DFT results

When SrLiBi in P-6m2 is calculated with optB88-vdW, the computed band gap Eg is 0.2 eV.

When Na₂TeI₆ in P-31m (lattice parameters set to Ag₂TeI₆ values) is calculated with rVV10 (remark: without LO-TO splitting), the highest phonon wavenumber at q = 0 (without LO–TO splitting) is 181 cm-1.

When YGaBAs₃ in C222₁ is calculated with DFT (PBEsol), the maximum zone-centre vibrational frequency of the computational cell is 563.0 cm-1.

We ran rVV10 on V3PtN in Pm-3m (remark: without LO-TO splitting) and found that its highest phonon wavenumber at q = 0 (without LO–TO splitting) is 683 cm-1.

When TiTaZn2 in P4/mmm is calculated with MACE-MPA-0 (machine-learned potential), the volume per atom is 16 Å³/atom.

We ran r2SCAN meta-GGA on SbTe₂ in C2/m and found that its ΔEf is -0.1 eV per atom.

When NiCu₂In₄ in R-3m (+2% equibiaxial strain in (0001)) is calculated with r2SCAN meta-GGA, the density of electronic states g(E) within roughly 0.2 eV on either side of the Fermi level is 0.422 states/eV per atom and the mean in-plane stress σ∥ (positive = tensile) is 1.925 GPa.

We ran r2SCAN meta-GGA on Na₂CdZn₃AlGaSe₈ in P1 and found that its volume per atom is 25 Å³/atom.

When CuCd2AlSe4 in I-42m is calculated with PET-OMat-S (machine-learned potential), the elastic stiffness coefficient c44 is 27.37 GPa, the VRH Poisson's ratio is 0.329, the vL (polycrystal) is 3.935 km s⁻¹, the isotropic aggregate VS is 1.987 km s⁻¹ and the θD^el is 224.5 K.

When Sc3AlN4 in I4/mmm is calculated with r2SCAN meta-GGA (remark: without LO-TO splitting), the highest phonon wavenumber at q = 0 (without LO–TO splitting) is 610 cm-1.

We ran GFN1-xTB (tight binding) on Nb₃MoS₅Se₃ in P3m1 (remark: doubtful: it relaxed to a cell whose proportions differ from the given one's by over 8%) and found that its density of electronic states g(E) within roughly 0.4 eV on either side of the Fermi level is 0.793 states/eV per atom.

We ran DFT-LDA on InGeGaTe₃ in I4mm (remark: without LO-TO splitting) and found that its highest phonon wavenumber at q = 0 (without LO–TO splitting) is 141 cm-1.

When Ti4AuC2Sb in P-6m2 is calculated with PET-OMat-S (machine-learned potential), the ΔEf is -0.7 eV per atom.

When Pd5Cd in P2/m is calculated with PET-OMAD-S (machine-learned potential), the maximum zone-centre vibrational frequency of the computational cell is 218.0 cm-1.

We ran r2SCAN meta-GGA on In2TiF6 in C2/m (+4.5% shear strain between [001] and [010]) (remark: doubtful: it relaxed to a cell whose proportions differ from the given one's by over 8%) and found that its strain energy per atom is 0.392 meV per atom and its shear stress σs is 0.161 GPa.

When BaSrZn2SiGa in P3m1 is calculated with r2SCAN meta-GGA, the volume per atom is 26 Å³/atom.

In experiments on MoN (P63mc), the volume is 10.01 Å³/atom (diffraction). We ran HSE06 hybrid DFT on molybdenum mononitride (MoN) in P6₃/mmc and found that its volume per atom is 10 Å³/atom.

When AlB7N8 in P3m1 is calculated with r2SCAN meta-GGA, the computed band gap Eg is 3.8 eV.

We ran PBEsol+DMFT on TiMn₂O₆ in P-31m (remark: not the ground state) and found that its computed band gap Eg is 1.7 eV.

We ran HISS on Zr₂N₂O in C2/m and found that its computed min. direct gap is 3.608 eV.

When LaNiO₂ in P4/mmm (under biaxial strain of -2.4% in the (001) plane, other dimensions fixed) is calculated with HSE06 hybrid DFT (remark: doubtful), the strain energy per atom is 21.48 meV per atom and the mean in-plane stress σ∥ (positive = tensile) is -11.30 GPa.

We ran r2SCAN meta-GGA on Be₂Zn₂SeS₃ in C2 and found that its electron band mass is 0.38 m_0.

We ran r2SCAN+D4 on Mg₄HgSTe₄ in R3m and found that its volume per atom is 31 Å³/atom.

When MgY2HfO6 in R-3 is calculated with DFT (PBEsol), the bulk modulus is 112 GPa.